DFT results

At the PBEsol level, Al3CoPt2 in P4/mmm, no. 123 (uniaxial [110] strain of -0.75%) shows a calculated Eg of 0.00 eV.
According to DD-r2SCANH, 4H-stannic sulfide in P6_3mc, no. 186 (shear strain of +2.25% between the [1-100] and [0001] directions) has a calculated Eg of 2.35 eV. In the lab, unstrained SnS2 (4-layer polytype, P63mc) shows a band gap of 2.22 eV (optical absorption).
At the r2SCAN level, CsRb3Ni2O4 in Amm2 shows a calculated Eg of 1.84 eV.
At the HSE12 level, In3AlN3P in P3m1 shows a calculated Eg of 0.00 eV.
According to TASK, KH2N in Cm has a calculated Eg of 4.69 eV.
According to PBEsol, WC-type niobium(III) nitride in P-6m2, no. 187 (ε_biax = -2% in the (10-10) plane) has a calculated Eg of 0.00 eV. Measurements on unstrained NbN (Fm-3m) find a band gap of 0 eV (a metal, no gap).
At the HSE06 level, SnPb3STeSe2 in Pmm2 (remark: doubtful: the k-points may have missed a band edge, or a crossing of bands) shows a calculated Eg of 0.53 eV.
At the r2SCAN level, Ge3Sn in R3m, no. 160 shows a calculated Eg of 0.00 eV.
At the HISS level, Pt2WCr in C2/m, no. 12 shows a calculated Eg of 0.00 eV.
At the LDA level, VNbHfN3 in Cm, no. 8 shows a calculated Eg of 0.00 eV.
At the HSE06 level, Zn6ZrSc2 in P6/mmm, no. 191 shows a calculated Eg of 0.00 eV.
At the HSE06 level, Cd2Hg2ZnSe5 in R3m (+2.4% biaxial strain in the (10-10) plane, other dimensions held) shows a calculated Eg of 0.46 eV.